First-principles data

With Boltzmann equation in r2SCAN+U, we obtain for BiMnInO5 (space group Pbam) (remark: without scattering by spins) a ratio of the best direction's lattice thermal conductivity to the worst's at 300 K by the Boltzmann equation in r2SCAN+U of 2.04, a lattice thermal conductivity in its worst direction at 300 K by the Boltzmann equation in r2SCAN+U of 2.82 W/(m K) and a mean lattice thermal conductivity in r2SCAN+U at 300 K of 3.99 W/(m K). Calculations on Ag2HgSnTe4 (space group I-42m) with HSE06 yield a theoretical least direct gap of 0.26 eV. Calculations on 1T-ZrTe2 (space group P-3m1) with r2SCAN, from the optical spectrum yield a plasma energy of the free electrons of 2.26 eV. With Boltzmann equation in r2SCAN, we obtain for MgMnTe2 (space group P-4m2) (remark: without scattering by spins) a ratio of the best direction's lattice thermal conductivity to the worst's at 300 K by the Boltzmann equation in r2SCAN of 1.07, a lattice thermal conductivity in its worst direction at 300 K by the Boltzmann equation in r2SCAN of 12.23 W/(m K) and a mean lattice thermal conductivity in r2SCAN at 300 K of 12.5 W/(m K). With r2SCAN, we obtain for ScHfRh2 (space group Fm-3m) a density of 10.54 g/cm³, an energy above competing phases of 23 meV/atom and a states at Fermi level of 0.78 per eV per atom. With r2SCAN+U, we obtain for AgCrO4 (space group P-1) a largest atomic moment of 0.37 μB, a magnetisation of 0.00 T and a lead of parallel spins over the best other order of -31 meV per magnetic atom. Calculations on Sr3P4 (space group Fdd2) with BSE on r2SCAN yield a linear dichroism of the P K edge of 0.26 Mb and a depth of the P K edge's first peak under the conduction band by the Bethe-Salpeter equation of 0.1 eV. In experiments on B4C (alloy, R-3m), the highest zone-centre phonon is 1590 cm⁻¹ (infrared spectroscopy). With r2SCAN, harmonic, we obtain for B4C (space group Cm) a lowest optical phonon at Γ (negative if imaginary) by r2SCAN of 391 cm⁻¹, a highest phonon at Γ without the LO shift by r2SCAN of 1620 cm⁻¹, a lowest phonon among the waves that double the cell (negative if imaginary) by r2SCAN of 260 cm⁻¹, a most imaginary phonon (negative, or 0 if there is none) by r2SCAN of 0 cm⁻¹, a top of the phonon spectrum by r2SCAN of 1651 cm⁻¹ and a mean phonon frequency by r2SCAN of 751 cm⁻¹. Calculations on ZnSbAs (space group R3m) with r2SCAN yield a width of the hyperbolic range of photon energy of 0.00 eV, a chroma C* of 1, a lightness L* of 87, a redness a* of 0.00, a yellowness b* of 1 and a least plasma energy over polarisations of 6.30 eV. With r2SCAN, we obtain for the (11-2) surface of LaMg3Ga2 (space group C2/m) a surface energy of 0.97 J/m². Calculations on Rb2CuTaTe4 (space group Fddd) (temperature: 300) with r2SCAN+rVV10 yield a lattice thermal conductivity along c at 300 K by the Boltzmann equation in r2SCAN of 0.25 W/(m K). Calculations on a (01-12) slab of Ti3Co4Zn (space group R-3m) with r2SCAN yield a surface energy of 2.64 J/m². Calculations on Mn3Pd5 (space group Cmmm) with r2SCAN yield a volume of 14.8 Å³ per atom. With r2SCAN, we obtain for a (102) slab of NbAu (space group P4/nmm) a work function of 4.35 eV. With a symmetry test for piezoelectricity, we obtain for Ca2FeO3Br (space group P4/nmm) a largest coupling of a longitudinal thickness vibration of 0.0 %, a largest longitudinal piezoelectric strain coefficient of 0.0 pC/N, a size of the longitudinal piezoelectric coefficient d along c of 0.0 pC/N, a largest longitudinal piezoelectric stress coefficient of 0.00 C/m², a largest transverse coefficient e31,f of a clamped film of 0.00 C/m² and a largest longitudinal piezoelectric voltage coefficient of 0.0 mV m/N. With PBEsol, we obtain for Ca2ScPt7P3 (space group I-4m2) a resistivity at 300 K of 52.3 μΩ cm.